First-principles data

Task: estimate the MS-B86bl result for BaFeLa2S5 in I4/mcm (no spin) (remark: doubtful: it includes the strain energy of another functional's geometry).
Answer: E − E_FM (reference started ferromagnetic) 1187 meV per Fe atom

Q: What does HSE06 hybrid DFT give for CCoGeSc2 in C2/m?
A: The average DOS within approximately ±0.2 eV of the Fermi level is 0.389 states/eV per atom.

Task: estimate the PBEsol+SOC result for WMoCo8Al2 in P3m1.
Answer: average DOS within approximately ±0.4 eV of the Fermi level 1.377 states/eV per atom, highest spin magnetic moment among all atomic sites 0.515 μ_B and magnitude of the largest atomic orbital magnetic moment 0.021 μ_B

Task: estimate the r2SCAN+rVV10 result for As2Cu3O8 in P-1 (remark: not the ground state).
Answer: highest spin magnetic moment among all atomic sites 0.721 μ_B

Task: estimate the HSE12s result for YRhC in P42/mmc.
Answer: average DOS within approximately ±0.2 eV of the Fermi level 0.392 states/eV per atom

Q: What does revTPSS give for K2O2Pd in Cmc21?
A: The effective mass of electrons is 2.00 m0.

Task: estimate the PET-MAD-S 1.6+D3(BJ) (machine-learned potential) result for SiH2F2 in C2/c.
Answer: E_f -1.66 eV atom⁻¹

Task: estimate the PET-OMat-S (machine-learned potential) result for V2Mn3Al in P4/mmm.
Answer: cell volume per atom 12.2 A^3/atom

When MoSe2 (phase not stated) is measured, the hole mass is 0.67 m_e (monolayer, spin-resolved, lighter of two spin-split valence bands).
Q: What does rev-vdW-DF2 give for 3R-molybdenum diselenide?
A: The m_h* (harmonic average over directions) is 0.973 m0.

Q: What does TASK give for AlGaS2 in Cm (on the lattice of AlGaSe2)?
A: The m_h* (harmonic average over directions) is 1.210 m0.

Task: estimate the MS2 result for carbon diselenide in P42/mnm (at 1.5 GPa) (remark: doubtful).
Answer: m_h* (harmonic average over directions) 0.659 m0

When RuSiTi (Ima2) is measured, the volume is 14.16 Å³/atom (diffraction).
Task: estimate the HSE12s result for RuSiTi in Pnma.
Answer: cell volume per atom 14.2 A^3/atom